First-principles data

We ran HSE on the CdO (1 1 1) surface [Pm-3n, #223] (3.6 Å thin film) and found that its electron affinity is 3.77 eV. When a neutral calcium vacancy in Ca2Ni3AgSb4 [P-4m2, #115] (30-atom supercell, elemental reference states) is calculated with PET-OMAD-S (machine-learned potential), the ΔE_f is 3.02 eV. We ran PET-OMAD-S (machine-learned potential) on niobium-site titanium in NbRh2Pt [P4/mmm, #123] (1 in every 8 substituted) and found that its ΔE_sub is -0.75 eV. We ran HISS+SOC on the (101) surface of RuNi2Ga3 [P4/mmm] (8.4 Å film) and found that its workfunction is 4.60 eV. We ran GGA-PBEsol on Cs2IBr3 [Cm, #8] and found that its volume is 47.1 Å³ per atom. We ran GGA-PBEsol on In5P4Sb [I-4] and found that its volume is 26.8 Å³ per atom. We ran r2SCAN+rVV10 on GeBi4Te7 [P-3m1, #164] and found that its cell parameter a is 4.362 Å and its lattice constant c is 24.25 Å. Experiment gives GeBi4Te7 (P-3m1) a = 4.36, c = 23.92 Å (powder XRD). When MnPd2O6 [P-31m, #162] is calculated with rVV10, the c33 is 50.62 GPa, the c44 is 15.50 GPa, the largest local magnetic moment (spin contribution) is 2.538 μ_B and the VRH Poisson's ratio is 0.250. When TaMo5W3 [Imm2, #44] is calculated with TM (remark: doubtful: it includes the strain energy of another functional's geometry), the ΔE_f is -0.06 eV/atom. When SrAgIn2 [R-3m, #166] is calculated with GGA-PBEsol, the elastic Debye temperature θ_D is 189.4 K. We ran GGA-PBEsol on Ba2SrFeO6 [I4/m, #87] and found that its volume is 14.6 Å³ per atom. When Ti3Nb3GeSi2 [P-62m, #189] is calculated with PET-MAD-S 1.6 (machine-learned potential), the volume is 16.1 Å³ per atom. We ran N12-SX on the In5AlAs6 (10-10) surface [P31m, #157] (6.4 Å thin film) and found that its calculated E_gap is 1.64 eV. When palladium-site platinum (5-fold site) in La2Pd3TiGe4 [C222, #21] (1 in every 9 substituted) is calculated with PET-OMat-S (machine-learned potential), the ΔE_sub is -0.37 eV. We ran AM05 on the Ni3Si4 (0 1 0) surface [C2/m, #12] (9.0 Å thin film) and found that its average DOS within approximately ±0.2 eV of the Fermi level is 0.432 states/eV per atom. When In substituting for Ti in Ti2Pd3 [C2/m] (1 in 12) is calculated with mBEEF, the average DOS within approximately ±0.4 eV of the Fermi level is 0.672 states/eV per atom. We ran r²SCAN on Na substituting for Fe in ε-FeSi [P213] (1 in 16) and found that its cell parameter a is 4.471 Å and its mean distance between the dopant and its 13 nearest neighbours is 2.628 Å. We ran DD-RSH-CAM on ZrTiGe2O8 [Cm, #8] and found that its calculated largest E_g near the Fermi energy is 5.985 eV and its calculated gap between the highest occupied and lowest unoccupied levels is 5.985 eV. We ran r²SCAN on Pt6Pd4Si5 [C2, #5] and found that its cell parameter a is 5.585 Å, its b lattice parameter is 29.59 Å and its lattice constant c is 3.948 Å. We ran HSE on aluminum-site lead (site 1 of 2) in InAl2As3 [Cc, #9] (1 in every 12 substituted) and found that its calculated largest E_g near the Fermi energy is 1.068 eV and its calculated gap between the highest occupied and lowest unoccupied levels is 0.000 eV. When the CeCoGe3 (1 0 0) surface [I4mm, #107] (10.6 Å thin film) is calculated with LDA (remark: doubtful), the average DOS within approximately ±0.2 eV of the Fermi level is 1.862 states/eV per atom. We ran LDA on Pb3O4 [Pbam, #55] and found that its calculated smallest direct gap is 1.431 eV. We ran MACE-MPA-0 (machine-learned potential) on MgGeO3 [Cm, #8] and found that its ΔE_f is -2.09 eV/atom. In experiments on MgGeO3 (phase not stated), the formation enthalpy is -1208.3 kJ/mol (298 K). We ran PBEsol+DMFT on Li2ScMnS4 [P2/m, #10] and found that its largest local d moment surviving at long times in the paramagnet is 3.913 μ_B and its largest instantaneous d-shell moment m_inst is 4.040 μ_B.